First-principles data

A15 Nb3Si (Pm-3n, cubic), +1.2% biaxial strain in the (111) plane by PET-OMat-S (machine-learned potential) => mean atomic volume 17 Å3/atom [expt.: unstrained Nb3Si (Pm-3m): volume 18.79 Å³/atom (diffraction)]
PSF3 (Pmn21) by GLLB-SC => CBM effective mass 0.79 mₑ
Mg4RbSb3 (P4/mmm, tetragonal), +1% uniaxial strain along [001], other dimensions held by r2SCAN+D4 => CBM effective mass 0.38 mₑ
Ta2NbZrGe2 (P4mm, tetragonal) by PET-OMat-S (machine-learned potential) => bulk elastic modulus 161 GPa
RbLiGeF6 (P312) by rSCAN (remark: doubtful: it includes the strain energy of another functional's geometry) => ΔEf -3.0 eV/atom
AlMg2 (P21/m, monoclinic) by OFR2 => DOS within ~0.2 eV of EF 0.437 states/eV per atom, energy relative to the C2/c phase 11.09 meV per atom
Sn4V (I-42m, tetragonal) by PBEsol => magnetic moment 0.0 Bohr magnetons per atom
AlPd3 (I4/mmm, tetragonal) by EAM (force field) (remark: doubtful: it relaxed to a cell whose proportions differ from the given one's by over 8%) => bulk elastic modulus 148 GPa
CoNi (Pm-3m, cubic) by r2SCAN => DOS within ~0.2 eV of EF 1.105 states/eV per atom, average vF 3.451 10⁵ m/s, spin polarization near the Fermi level -73.83 %, highest spin moment of any atom 1.980 Bohr magnetons [expt.: CoNi (Fm-3m): ordered moment 1.8 μB (for Co, neutron diffraction)]
NiCo7 (I4/mmm, tetragonal) by PBEsol (remark: doubtful: it relaxed to a cell whose proportions differ from the given one's by over 8%) => magnetic moment 1.6 Bohr magnetons per atom
AlNi4W (F-43m, cubic) by HSE03 (remark: doubtful) => magnetic moment 0.3 Bohr magnetons per atom
CoCu (P3m1), at 2 GPa by LAK => DOS within ~0.2 eV of EF 0.423 states/eV per atom, average vF 6.075 10⁵ m/s, spin polarization near the Fermi level -38.84 %, highest spin moment of any atom 1.866 Bohr magnetons
calcium manganate (Pm-3m, cubic) by HSE06 (remark: not the ground state) => mean atomic volume 10 Å3/atom
Mg2ZnS3 (P3m1, trigonal) by r2SCAN => calculated minimum direct band gap 3.208 eV
ZnTiMg (P4/nmm, tetragonal) by HSE06 => ΔEf -0.1 eV/atom
Tl6Zr (Fm-3m, cubic), on the lattice of ZrIn6 by MS2 (remark: doubtful) => DOS within ~0.2 eV of EF 0.442 states/eV per atom
CdSn5Se6 (C2/m, monoclinic) by r2SCAN => avg. NN distance at the Cd site (6 neighbors) 2.898 Å
Co4SrBaP8 (P4/mmm, tetragonal), at 12 GPa by r2SCAN => calculated bandgap 0.0 eV
hexalithium uranate (R-3m, rhombohedral), +3% uniaxial strain along [1-100] by r2SCAN => unit cell dimension a 8.531 Å, lattice parameter c 7.321 Å, mass per unit volume 4.146 g cm⁻³, mean NN distance 1.955 Å, shortest U nearest-neighbour distance 2.091 Å, longest center-to-vertex distance in the U coordination polyhedron 2.108 Å [expt.: unstrained Li6UO6 (R-3m): a = 8.338, c = 7.352 Å (diffraction)]
Ti9O17 (P-1), +2% biaxial strain in the (010) plane by r2SCAN => unit cell dimension a 5.627 Å, unit cell dimension b 7.070 Å, lattice parameter c 15.03 Å, mass per unit volume 4.175 g cm⁻³, mean NN distance 1.905 Å, shortest O nearest-neighbour distance 1.836 Å [expt.: Ti9O17 (P-1): a = 5.524 Å (X-ray diffraction, on the paper's own axes)]
awaruite (FeNi3) by LDA => magnetic moment 1.2 Bohr magnetons per atom [expt.: saturation moment per atom 1.183 μB (magnetic induction)]
indium(III) nitride (P42/mnm, tetragonal), -1.5% biaxial strain in the (001) plane by TM => strain energy per atom 3.206 meV per atom, average in-plane stress (σxx + σyy)/2 (tensile > 0) -2.029 GPa
Fe2TeSeS2 (Pm, monoclinic) by r2SCAN => unit cell dimension a 4.832 Å, unit cell dimension b 3.563 Å, lattice parameter c 5.737 Å, mass per unit volume 6.451 g cm⁻³, mean NN distance 2.312 Å, β (conventional cell) 94.79 deg
C6H14Cl4CoSb2 (P21/c, monoclinic) by r2SCAN+rVV10 => ΔEf -0.2 eV/atom